First-principles data

Q: What does r2SCAN give for PbZnSeTe (R3m) (on the lattice of HgZnSeTe)?
A: The min. optical phonon freq. at Γ (imag. as negative) is -44.38 cm⁻¹.

Q: What does PBEsol give for Ti₂ZrScSb₂ (I4mm)?
A: The volume is 20 Å3/atom.

Q: What does GFN1-xTB (tight binding) give for Si₃Ge₂Sn (I-4m2) (uniaxial strain ε = -3.6% along [001]) (remark: without LO-TO splitting)?
A: The maximum zone-center phonon frequency (no LO-TO splitting) is 426 cm⁻¹.

Task: estimate the r2SCAN result for CrCoF₆ (R-3) (keeping the CoWF₆ lattice) (remark: doubtful: the run may have ended in a false, metastable or unconverged electronic or spin state).
Answer: min. optical phonon freq. at Γ (imag. as negative) -101.9 cm⁻¹

Q: What does DD-PBE0 give for FeLiF₆ (P312)?
A: The magnetic moment is 0.4 μB/atom.

Task: estimate the SevenNet-0+D3(BJ) (machine-learned potential) result for Sb₂OSTe (C2/m).
Answer: ΔH_f -0.6 eV/atom

Q: What does PET-OMat-S (machine-learned potential) give for PdTa (P4/mmm)?
A: The ΔH_f is -0.3 eV/atom.

Task: estimate the optB88-vdW result for fluorite-type Sn₂Pt (Fm-3m).
Answer: min. optical phonon freq. at Γ (imag. as negative) 113.0 cm⁻¹

Task: estimate the HSE06 result for Mg₄BeS₄Te (R3m).
Answer: min. optical phonon freq. at Γ (imag. as negative) 31.73 cm⁻¹

Q: What does DD-RSH-CAM give for Zn₃Cd₂MgTe₆ (Pmm2)?
A: The theoretical bandgap energy is 2.4 eV.

Task: estimate the HSE12 result for ordered Ba₀.₅Sr₀.₅Ag₂S₂ (C2/m).
Answer: hole effective mass (harmonic mean over directions) 0.451 m₀, Hill-averaged shear modulus G_H 25.51 GPa, E_VRH 66.36 GPa, maximum phonon frequency at Γ (simulation cell) 263.6 cm⁻¹, mixing energy relative to SrAg₂S₂ and BaAg₂S₂ in the P-3m1 structure 5.935 meV per atom and ν_VRH 0.301

Q: What does r2SCAN give for Cs2K2NaLi3Te4 (Fmm2)?
A: The ⟨ε_∞⟩ is 4.073 and the zero-frequency electronic refractive index (directional average) is 2.018.

Q: What does RS-DDH give for Cs2KYCl6 (Fm-3m)?
A: The theoretical bandgap energy is 8.4 eV.

Task: estimate the r²SCAN-L result for AlCuIr₂ (Fm-3m).
Answer: ΔH_f -0.4 eV/atom

Q: What does PBEsol give for ordered Sc₀.₅Al₀.₅N (P-4m2) (+1% isotropic strain within the (001) plane)?
A: The min. optical phonon freq. at Γ (imag. as negative) is 274.8 cm⁻¹, the isotropic average of the lattice thermal conductivity tensor at 300 K is 80.62 W m⁻¹ K⁻¹, the in-plane (⊥ c) lattice thermal conductivity at 300 K is 92.36 W m⁻¹ K⁻¹, the c-axis lattice thermal conductivity at 300 K is 57.13 W m⁻¹ K⁻¹ and the directionally averaged lattice thermal conductivity at 300 K without isotope scattering is 80.68 W m⁻¹ K⁻¹.

Task: estimate the LDA (VWN) result for rhodium silicide (RhSi) (P2₁3) (keeping the CoSi lattice).
Answer: DOS near E_F (about ±0.2 eV) 0.098 states/eV per atom

Task: estimate the bond-order (force field) result for ordered CdSe₀.₆Te₀.₄ (Imm2) (+1.6% isotropic strain within the (010) plane).
Answer: min. optical phonon freq. at Γ (imag. as negative) 44.31 cm⁻¹

Q: What does PET-OMat-S (machine-learned potential) give for VTa₅C₆ (P-3m1)?
A: The elastic stiffness constant C44 is 214.8 GPa, the ν_VRH is 0.256, the polycrystalline longitudinal sound velocity is 6.502 km s⁻¹, the transverse wave speed c_T in a polycrystalline solid is 3.724 km s⁻¹ and the Debye temperature derived from elastic moduli is 555.9 K.

Q: What does vdW-DF-cx give for Mn2CoB2 (Cmmm)?
A: The DOS near E_F (about ±0.2 eV) is 0.712 states/eV per atom, the spin polarisation near the Fermi level is -29.68 % and the largest single-site spin moment (m_max) is 2.050 μB.

Task: estimate the LDA (VWN) result for ordered Na₁.₅Li₀.₅Se (P-4m2).
Answer: average electron effective mass 0.23 m₀

Task: estimate the PET-OMat-S+D3(BJ) (machine-learned potential) result for AgSnSb (F-43m) (+0.75% uniaxial strain along [001]).
Answer: volume 26 Å3/atom

Task: estimate the r²SCANh result for ScSbNi₂O₆ (R3) ((11-20) biaxial strain, ε_∥ = -1.5%, ε_⊥ = 0) (remark: not the ground state).
Answer: magnetic moment 0.4 μB/atom

Task: estimate the PBEsol result for BiGaCo₂O₆ (R3) (remark: not the ground state).
Answer: volume 10 Å3/atom

Task: estimate the PET-MAD-S 1.6 (machine-learned potential) result for TaAu₃Se₂Te₂ (Cmm2).
Answer: bulk modulus K 44 GPa

Task: estimate the rev-vdW-DF2 result for ordered Mg₀.₄Zn₀.₆Se₀.₆Te₀.₂S₀.₂ (Cm) (remark: doubtful: it includes the strain energy of another functional's geometry).
Answer: ΔH_f -0.9 eV/atom

As measured, MgAl2O4 (Fd-3m) has a volume of 9.87 Å³/atom (diffraction).
Q: What does PET-MAD-S 1.6 (machine-learned potential) give for magnesium aluminate spinel (Fd-3m)?
A: The volume is 9 Å3/atom.

Task: estimate the PBEsol result for ScAl3Si2O10 (Pnn2).
Answer: volume 11 Å3/atom

Q: What does WC give for LaY2Cd (P4/mmm) (on the lattice of LaY2In)?
A: The DOS near E_F (about ±0.2 eV) is 1.455 states/eV per atom and the mean Fermi velocity ⟨v_F⟩ is 2.419 10⁵ m/s.

Task: estimate the WC result for BTaO₄ (F-43m) (remark: doubtful).
Answer: hole effective mass (harmonic mean over directions) 1.841 m₀

Q: What does rVV10 give for CdTlFBr₂ (P2₁/m) (-1% isotropic strain within the (001) plane) (remark: without LO-TO splitting)?
A: The maximum zone-center phonon frequency (no LO-TO splitting) is 319 cm⁻¹.

Q: What does HISS give for ZnSnBi2 (I-42d) (+0.75% uniaxial strain along [001])?
A: The DOS near E_F (about ±0.2 eV) is 0.013 states/eV per atom, the strain energy per atom is 0.236 meV per atom and the axial stress under uniaxial loading (tensile positive) is 0.311 GPa.

Q: What does PBEsol give for Mn₄CP (I422)?
A: The min. optical phonon freq. at Γ (imag. as negative) is 106.1 cm⁻¹.